Simulation summary

formula & space group & system & theory & result & observed \\
\hline
CH3GeNO & Pnma & - & r²SCAN+D3(BJ) & unit cell dimension a 7.858 angstrom; b-axis lattice constant 6.474 angstrom; c lattice constant 6.885 angstrom; crystal density 2.231 g cm⁻³; mean NN distance 1.371 angstrom & a = 8.01, b = 6.67, c = 6.97 Å (single crystal, 178 K, single-crystal X-ray diffraction, on the paper's own axes) \\
YFeIn & C2/m & at 6 GPa & GGA-PBEsol & unit cell dimension a 12.64 angstrom; b-axis lattice constant 3.745 angstrom; c lattice constant 4.985 angstrom; crystal density 7.508 g cm⁻³; mean NN distance 2.480 angstrom; shortest bond length from In to its first coordination sphere 2.649 angstrom & - \\
BaCuSO & Pmmm & -0.75% uniaxial strain along [001] & r²SCAN & unit cell dimension a 4.163 angstrom; b-axis lattice constant 4.374 angstrom; c lattice constant 4.418 angstrom; crystal density 5.138 g cm⁻³; mean NN distance 2.401 angstrom; shortest bond length from S to its first coordination sphere 2.187 angstrom & - \\
VMn3Se6 & R-3 & +1.6% biaxial strain in the (0001) plane & r²SCAN & unit cell dimension a 6.545 angstrom; c lattice constant 17.23 angstrom; crystal density 5.372 g cm⁻³; mean NN distance 2.563 angstrom; shortest bond length from Se to its first coordination sphere 2.555 angstrom; largest Se–ligand distance in the first coordination shell 2.642 angstrom & - \\
Sn$_{3}$Si$_{2}$ & R$\bar{3}$m & at 0.5 GPa & r²SCAN & unit cell dimension a 4.315 angstrom; c lattice constant 52.97 angstrom; crystal density 4.810 g cm⁻³; mean NN distance 2.553 angstrom; shortest bond length from Si to its first coordination sphere 2.344 angstrom; largest Si–ligand distance in the first coordination shell 2.628 angstrom & - \\
Al$_{3}$Mo$_{2}$Cu & P4/mmm & +1% biaxial strain in the (001) plane & r²SCAN & unit cell dimension a 3.315 angstrom; c lattice constant 8.189 angstrom; crystal density 6.209 g cm⁻³; mean NN distance 2.631 angstrom; shortest bond length from Mo to its first coordination sphere 2.498 angstrom; largest Mo–ligand distance in the first coordination shell 2.845 angstrom & - \\
BaMoSbO$_{6}$ & P312 & - & r²SCAN & unit cell dimension a 5.378 angstrom; c lattice constant 5.625 angstrom; crystal density 5.316 g cm⁻³; mean NN distance 2.054 angstrom & - \\
CAl$_{4}$Cl$_{6}$O & R3m & - & rVV10 & unit cell dimension a 12.44 angstrom; c lattice constant 6.978 angstrom; crystal density 1.858 g cm⁻³; mean NN distance 1.969 angstrom & - \\
HoSCl & Pmmn & at 2 GPa & rev-vdW-DF2 & unit cell dimension a 3.980 angstrom; b-axis lattice constant 5.267 angstrom; c lattice constant 7.032 angstrom; crystal density 5.238 g cm⁻³; mean NN distance 2.651 angstrom; shortest bond length from S to its first coordination sphere 2.679 angstrom & - \\
W$_{3}$S$_{2}$Se$_{2}$Te$_{2}$ & P3m1 & -2% biaxial strain in the (0001) plane & r²SCAN+D3(BJ) & unit cell dimension a 3.256 angstrom; c lattice constant 20.62 angstrom; crystal density 9.027 g cm⁻³; mean NN distance 2.544 angstrom; shortest bond length from W to its first coordination sphere 2.425 angstrom; largest W–ligand distance in the first coordination shell 2.686 angstrom & - \\
GaAlBi$_{2}$ & Pmm2 & - & r²SCAN & unit cell dimension a 4.509 angstrom; b-axis lattice constant 4.509 angstrom; c lattice constant 18.98 angstrom; crystal density 6.644 g cm⁻³; mean NN distance 2.753 angstrom; shortest bond length from Ga to its first coordination sphere 2.750 angstrom & - \\
CrHfF$_{6}$ & I4/mmm & no spin & r²SCAN & unit cell dimension a 5.626 angstrom; c lattice constant 7.956 angstrom; crystal density 4.543 g cm⁻³; mean NN distance 1.986 angstrom & - \\
PdNiInSn & P4mm & -1.2% uniaxial strain along [001] & r²SCAN & unit cell dimension a 3.618 angstrom; c lattice constant 5.392 angstrom; crystal density 9.376 g cm⁻³; mean NN distance 2.622 angstrom; shortest bond length from Pd to its first coordination sphere 2.595 angstrom; largest Pd–ligand distance in the first coordination shell 3.066 angstrom & - \\
Al$_{8}$N$_{2}$P$_{4}$SbAs & Fmm2 & +4.5% uniaxial strain along [001] & r²SCAN & unit cell dimension a 7.432 angstrom; b-axis lattice constant 7.453 angstrom; c lattice constant 21.70 angstrom; crystal density 3.120 g cm⁻³; mean NN distance 2.259 angstrom; shortest bond length from As to its first coordination sphere 2.423 angstrom & - \\
BaPdZn$_{3}$ & Pm$\bar{3}$m & at 6 GPa & r²SCAN & unit cell dimension a 4.759 angstrom; crystal density 6.779 g cm⁻³; mean NN distance 2.576 angstrom; shortest bond length from Zn to its first coordination sphere 2.379 angstrom; largest Zn–ligand distance in the first coordination shell 2.379 angstrom; dilatation ΔV/V -7.909 % & - \\
CsSrCO$_{3}$F & P$\bar{6}$m2 & -2% biaxial strain in the (11-20) plane & HSE06 & unit cell dimension a 5.338 angstrom; c lattice constant 4.856 angstrom; crystal density 4.078 g cm⁻³; mean NN distance 1.855 angstrom; shortest bond length from Sr to its first coordination sphere 2.428 angstrom; largest Sr–ligand distance in the first coordination shell 2.751 angstrom & - \\
Fe$_{6}$InGaB & P$\bar{6}$ & no spin & r²SCAN & unit cell dimension a 6.602 angstrom; c lattice constant 2.684 angstrom; crystal density 8.694 g cm⁻³; mean NN distance 2.232 angstrom & - \\
ZnNi$_{5}$ & Cmmm & -1.5% uniaxial strain along [100] & GGA-PBEsol & unit cell dimension a 3.450 angstrom; b-axis lattice constant 10.55 angstrom; c lattice constant 3.516 angstrom; crystal density 9.313 g cm⁻³; mean NN distance 2.438 angstrom; shortest bond length from Ni to its first coordination sphere 2.419 angstrom & - \\
In$_{3}$Al$_{2}$B$_{2}$N$_{7}$ & I4mm & - & r²SCAN & unit cell dimension a 3.249 angstrom; c lattice constant 27.54 angstrom; crystal density 5.921 g cm⁻³; mean NN distance 1.773 angstrom; shortest bond length from B to its first coordination sphere 1.349 angstrom; largest B–ligand distance in the first coordination shell 1.524 angstrom & - \\
CO2 & Pbcn & -0.75% biaxial strain in the (100) plane & HSE06+D3 & unit cell dimension a 4.890 angstrom; b-axis lattice constant 6.371 angstrom; c lattice constant 5.893 angstrom; crystal density 1.592 g cm⁻³; mean NN distance 1.162 angstrom; shortest bond length from C to its first coordination sphere 1.162 angstrom & unstrained CO2 (solid, Pa-3): density = 1564 kg/m³, or 1.564 g/cm³ (194.25 K, solid at equilibrium with its vapour) \\
MnAlB & C2/m & - & r²SCAN & unit cell dimension a 7.531 angstrom; b-axis lattice constant 2.928 angstrom; c lattice constant 5.599 angstrom; crystal density 4.990 g cm⁻³; mean NN distance 1.981 angstrom; conventional unit-cell parameter β 91.42 deg & - \\
NbW$_{3}$S$_{7}$Se & P3m1 & +1.5% biaxial strain in the (0001) plane & r²SCAN+D3(BJ) & unit cell dimension a 3.275 angstrom; c lattice constant 24.60 angstrom; crystal density 6.889 g cm⁻³; mean NN distance 2.443 angstrom; shortest bond length from S to its first coordination sphere 2.418 angstrom; largest S–ligand distance in the first coordination shell 2.458 angstrom & - \\
BaCrF$_{6}$ & R$\bar{3}$m & spins ferromagnetic & r²SCAN & unit cell dimension a 7.344 angstrom; c lattice constant 7.099 angstrom; crystal density 4.557 g cm⁻³; mean NN distance 1.950 angstrom & BaCrF6 (R-3m): a = 7.328, c = 7.137 Å (diffraction) \\
V3Ta2Al & P4/mmm & - & r²SCAN & unit cell dimension a 3.199 angstrom; c lattice constant 8.934 angstrom; crystal density 9.837 g cm⁻³; mean NN distance 2.698 angstrom & - \\
α-aluminum hydride & - & - & GGA-PBEsol & unit cell dimension a 4.334 angstrom; c lattice constant 11.77 angstrom; crystal density 1.562 g cm⁻³; mean NN distance 1.724 angstrom; shortest bond length from H to its first coordination sphere 1.724 angstrom; largest H–ligand distance in the first coordination shell 1.724 angstrom & a = 4.449, c = 11.804 Å (powder), density = 1.477 g/cm³ (α) \\
TiPtS$_{4}$ & P$\bar{3}$m1 & - & r²SCAN+D3(BJ) & unit cell dimension a 3.482 angstrom; c lattice constant 21.84 angstrom; crystal density 5.376 g cm⁻³; mean NN distance 2.404 angstrom & - \\
Fe4STe3 & P4mm & - & r²SCAN+rVV10 & unit cell dimension a 3.642 angstrom; c lattice constant 12.88 angstrom; crystal density 6.205 g cm⁻³; mean NN distance 2.494 angstrom & - \\
AgCu$_{7}$ & P2/m & - & GGA-PBEsol & unit cell dimension a 4.444 angstrom; b-axis lattice constant 2.603 angstrom; c lattice constant 8.514 angstrom; crystal density 9.488 g cm⁻³; mean NN distance 2.519 angstrom; conventional unit-cell parameter β 100.8 deg & - \\
WRh$_{2}$Co & Cmcm & - & GGA-PBEsol & unit cell dimension a 5.326 angstrom; b-axis lattice constant 9.246 angstrom; c lattice constant 4.232 angstrom; crystal density 14.30 g cm⁻³; mean NN distance 2.595 angstrom & - \\
shandite-type Ni$_{3}$In$_{2}$Se$_{2}$ & - & +2% biaxial strain in the (0001) plane & r²SCAN & unit cell dimension a 5.531 angstrom; c lattice constant 13.95 angstrom; crystal density 7.601 g cm⁻³; mean NN distance 2.416 angstrom; shortest bond length from Ni to its first coordination sphere 2.265 angstrom; largest Ni–ligand distance in the first coordination shell 2.265 angstrom & unstrained Ni3In2Se2 (R-3m): a = 5.43, c = 14.24 Å (295 K, powder XRD) \\
TiPt2Al4 & R-3m & - & r²SCAN & unit cell dimension a 4.276 angstrom; c lattice constant 20.88 angstrom; crystal density 8.228 g cm⁻³; mean NN distance 2.553 angstrom & - \\
RbTe & P$\bar{6}$2m & at 0.5 GPa & HSE06 & unit cell dimension a 9.945 angstrom; c lattice constant 6.526 angstrom; crystal density 3.797 g cm⁻³; mean NN distance 3.237 angstrom; shortest bond length from Rb to its first coordination sphere 3.660 angstrom; largest Rb–ligand distance in the first coordination shell 3.751 angstrom & - \\